Calculated properties

Task: estimate the r²SCAN result for the zinc chromium aluminum oxide Zn2CrAl3O8 [R-3m, No. 166].
Answer: net spin moment 0.21 Bohr magnetons per atom

Task: estimate the PBEsol result for intermetallic CoPd2 [Immm, No. 71] (under biaxial strain of +1.5% in the (001) plane).
Answer: net spin moment 0.88 Bohr magnetons per atom

In the lab, MnCo2Al (Fm-3m) shows a saturation moment per atom of 1.01 μB (bulk).
Q: What does mBEEF give for intermetallic MnCo2Al [Fm-3m, No. 225]?
A: The net spin moment is 1.03 Bohr magnetons per atom.

Q: What does PBEsol give for L12 UAl3 (+2.25% [001] uniaxial strain, lateral dimensions fixed) (remark: not the ground state)?
A: The net spin moment is 0.57 Bohr magnetons per atom.

Q: What does PBEsol give for intermetallic Ni7Ag4 [C2/m, No. 12] (cell parameters taken from Pt7Ag4)?
A: The net spin moment is 0.35 Bohr magnetons per atom.

Task: estimate the PBEsol result for intermetallic Co5AlCu [I4mm, No. 107] (cell parameters taken from Co5NiCu).
Answer: net spin moment 0.90 Bohr magnetons per atom

Task: estimate the HISS result for the potassium praseodymium cadmium selenide KPrCdSe3 [Cmcm, No. 63].
Answer: net spin moment 0.33 Bohr magnetons per atom

Measurements on unstrained Fe3Ge (Pm-3m) find a net moment of 1.65 μB/atom (by magnetisation measurements).
Task: estimate the PBEsol result for the iron germanide Fe3Ge [Pm-3m, No. 221] (+2% [001] uniaxial strain, lateral dimensions fixed).
Answer: net spin moment 1.57 Bohr magnetons per atom

Q: What does PBEsol give for the ruthenium iron phosphide RuFeP2 [P2_1/m, No. 11] (under biaxial strain of +1% in the (001) plane)?
A: The net spin moment is 0.06 Bohr magnetons per atom.

Task: estimate the r2SCAN+rVV10 result for the calcium cobalt germanide CaCo2Ge2 [I4/mmm, No. 139] (cell parameters taken from CaCo2Sn2).
Answer: net spin moment 0.25 Bohr magnetons per atom

Q: What does LDA give for Ta3Nb2CrC6 [P3m1]?
A: The net spin moment is 0.12 Bohr magnetons per atom.

Q: What does PBEsol give for EuPd2Si2 [P4/nmm]?
A: The net spin moment is 1.36 Bohr magnetons per atom.